Simulation summary

Crystal  Symmetry  Functional  Formation energy from the elements [eV/atom]  experimental value
HfSiO4  I41/amd  r2SCAN  -3.47  formation enthalpy -2050 kJ/mol (powder, 298 K, drop solution calorimetry)
perovskite HgTiO3  R-3c  r2SCAN  -2.08  -
CsMoO3(OH)  P21/c  r2SCAN  -1.96  -
Tl3SbTeSe2  P212121  HSE06+D3  -0.32  -
Y2ScO3Br3  C2/m  r2SCAN  -3.16  -
LaRh6ZnGe3  P-6m2  PBE  -0.60  -
BaLa2O2F4  P-3m1  r2SCAN+rVV10  -4.19  -
BaPt2  Fd-3m  PBE  -0.77  -
Be4B6O12Te  I-43m  r2SCAN  -2.53  -
τ-Co23B6  -  r2SCAN  -0.09  -
LaThPbSb  Pmm2  PBEsol  -0.75  -
GdCo2Ge2  I4/mmm  r2SCAN  -0.52  -
Pb2TeO5  C2/c  r2SCAN+rVV10  -1.32  -
Na6AuSc5O12  C2/m  r2SCAN  -2.68  -
ReMn3Os2  P4/mmm  r2SCAN  0.00  -
TiNi2Si2  I4/mmm  r2SCAN  -0.65  -